Calculated properties

GW (G₀W₀@PBE) predicts that hexagonal boron nitride (+2% equibiaxial strain in (0001)) has a computed direct gap Eg,dir of 4.898 eV. When BN (hexagonal (layered), P63/mmc) is measured, the smallest direct gap is 6.42 eV (film, 300 K, photocurrent excitation spectroscopy).

PBEsol gives MgCdSnGeO6 [R3] a computed direct gap Eg,dir of 2.054 eV.

GLLB-SC predicts that an ultrathin sheet of lead sulfide has a computed direct gap Eg,dir of 2.993 eV.

PBEsol gives CaTiMoO6 [P312] a computed direct gap Eg,dir of 2.826 eV.

PBEsol gives F6 Hf1 Zn1 [Fm-3m] (constrained to the NiHfF6 lattice) a computed direct gap Eg,dir of 6.772 eV.

PBEsol gives Bi2 Ge2 Te5 [Cm] (remark: doubtful: the gap is so narrow that the bands may be crossed or inverted) a computed direct gap Eg,dir of 0.325 eV.

HSE06@PBE predicts that ordered CdS0.5Se0.5 [P-4m2] (-1.5% equibiaxial strain in (001)) has a computed direct gap Eg,dir of 1.606 eV.

revPBE+D3(BJ) predicts that zinc-blende CdTe [F-43m] has a computed direct gap Eg,dir of 0.820 eV. In experiments on it, the band gap is 1.5 eV (zinc blende).

PBEsol gives Ge1 Sr2 Te3 [P-3m1] a computed direct gap Eg,dir of 0.937 eV.

r2SCAN gives Al2 N7 Sc4 Y1 [I4mm] a computed direct gap Eg,dir of 0.184 eV.

HSE06@PBE predicts that ordered W0.25Mo0.75S1.5Se0.5 [Pmm2] (shear strain of +1.2% between the [100] and [001] directions) has a computed direct gap Eg,dir of 1.769 eV.

r2SCAN predicts that PbCdSeTe [R3m] has a computed direct gap Eg,dir of 1.188 eV.

HSE06 gives silica [Pna2_1] (shear strain of +0.75% between the [100] and [010] directions) a computed direct gap Eg,dir of 7.446 eV. Measurements on unstrained SiO2 (P42/mnm) find an optical gap of 8.75 eV (single crystal, 290 K, optical absorption threshold).

HSE03 gives Ga1 S6 Ti2 Tl1 [Pmm2] a computed direct gap Eg,dir of 1.159 eV.

PBE gives an ultrathin sheet of Bi2 Ge1 Se2 Te2 a computed direct gap Eg,dir of 0.881 eV.

r2SCANh predicts that Ga1 Lu2 O6 Sc1 [P-6m2] has a computed direct gap Eg,dir of 4.430 eV.